Task: estimate the PBE result for AgPbF6 (space group P-1).
Answer: mean atomic volume 18 Å³/atom

Task: estimate the PET-MAD-S 1.6 (machine-learned potential) result for TaNbP2 (space group P3m1).
Answer: mean atomic volume 19 Å³/atom

Q: What does PET-MAD-S 1.6 (machine-learned potential) give for SnPbCd2Zn4Te8 (space group Pm)?
A: The mean atomic volume is 33 Å³/atom.

Q: What does PBE give for Pb4SSe2Te (space group C2/m) (-1% uniaxial strain along [010])?
A: The mean atomic volume is 31 Å³/atom.

Task: estimate the r²SCAN result for Nb7Pt6 (space group R-3m).
Answer: mean atomic volume 17 Å³/atom

Q: What does PBEsol give for CdZn3Se4 (space group P-43m)?
A: The mean atomic volume is 24 Å³/atom.

Task: estimate the LDA result for TiNbB4 (space group P6/mmm).
Answer: mean atomic volume 9 Å³/atom

Task: estimate the PBEsol result for CuGe2 (space group Fmmm).
Answer: mean atomic volume 16 Å³/atom

Task: estimate the PBEsol result for HfTaCN (space group P3m1).
Answer: mean atomic volume 12 Å³/atom

Task: estimate the r2SCAN+rVV10 result for Si7C6Ge (space group R3m).
Answer: mean atomic volume 12 Å³/atom

Q: What does PET-OMat-S (machine-learned potential) give for Hg4S2SeTe (space group P3m1) ((11-20) plane strained biaxially by -2%)?
A: The mean atomic volume is 30 Å³/atom.

Q: What does PBEsol give for CdHgS2 (space group P3m1)?
A: The mean atomic volume is 25 Å³/atom.

Task: estimate the PBE result for Au2GaSb (space group Pmn2_1).
Answer: mean atomic volume 21 Å³/atom

Q: What does PBEsol give for InGaAl2O6 (space group Cm) ((010) plane strained biaxially by +0.75%)?
A: The mean atomic volume is 11 Å³/atom.

Task: estimate the PET-MAD-S 1.6 (machine-learned potential) result for MgCu4Sn (space group F-43m) (at 16 GPa).
Answer: mean atomic volume 13 Å³/atom

Q: What does optB88-vdW give for CsSrCl3 (space group Cm) (uniaxial strain ε = +0.75% along [100]) (remark: doubtful)?
A: The mean atomic volume is 36 Å³/atom.

Q: What does CHGNet 0.3.0 (machine-learned potential) give for BaSrTi2O6 (space group P4/mmm) (uniaxial strain ε = -2.4% along [110])?
A: The mean atomic volume is 13 Å³/atom.

Task: estimate the MACE-MPA-0 (machine-learned potential) result for Cd4Hg2S3Se3 (space group P3m1).
Answer: mean atomic volume 28 Å³/atom

Q: What does rigid-ion Morse (force field) give for MnZnO2 (space group P3m1) (+0.8% uniaxial strain along [1-100]) (remark: not the ground state)?
A: The mean atomic volume is 13 Å³/atom.

Task: estimate the PET-OMAD-S (machine-learned potential) result for cubic Cs3Sb (2 GPa).
Answer: mean atomic volume 40 Å³/atom

Task: estimate the rSCAN result for Ti4CN (space group I-4m2) ((001) plane strained biaxially by +1%).
Answer: mean atomic volume 13 Å³/atom

Task: estimate the PET-OMAD-S (machine-learned potential) result for Nb3B4 (space group Immm) ((001) plane strained biaxially by -3%).
Answer: mean atomic volume 10 Å³/atom
Experimentally, unstrained Nb3B4 (Immm) has a volume of 10.97 Å³/atom (diffraction).

Q: What does PET-OMat-S (machine-learned potential) give for CdZnSeTe (space group P3m1) (-0.5% biaxial strain in the (0001) plane)?
A: The mean atomic volume is 30 Å³/atom.

Q: What does MACE-MPA-0 (machine-learned potential) give for SiGe2Sb4 (space group P2_1/m) (remark: doubtful: it relaxed to a cell whose proportions differ from the given one's by over 8%)?
A: The mean atomic volume is 32 Å³/atom.